We ran r2SCAN on Ca2TiF6 (P-3m1) and found that its ρ_calc is 3.52 g/cc, its energy above the convex hull of competing phases is 28 meV atom⁻¹ and its cohesive energy (E_coh) is 5.46 eV atom⁻¹. When Sr3LuB3O9 (R-3, #148) is calculated with HSE06, the formation energy is -3.04 eV atom⁻¹. We ran r2SCAN on TiB2 (I41/amd) and found that its formation energy is -1.09 eV atom⁻¹. In the lab, TiB2 (P6/mmm) shows a formation enthalpy of -323.9 kJ/mol. When La3Rh4Zn4 (Immm) is calculated with r2SCAN with the coupling to phonons, the r2SCAN Sommerfeld coefficient is 19.98 mJ/(mol K²). When VCaSi2O6 (C2/c, #15) is calculated with r2SCAN+U, the shear modulus is 65 GPa and the tensile modulus is 164 GPa. We ran r2SCAN+U on IrTi3Sc2O12 (P321, #150) and found that its ρ_calc is 5.17 g/cc and its energy above the convex hull of competing phases is 29 meV atom⁻¹. We ran r2SCAN on RhScSrS4 (P2_1/m, #11) and found that its ρ_calc is 3.82 g/cc, its energy above the convex hull of competing phases is 38 meV atom⁻¹ and its cohesive energy (E_coh) is 4.99 eV atom⁻¹. We ran r2SCAN+U+rVV10 on CdMnGeO4 (Pnma) and found that its shear modulus is 37 GPa.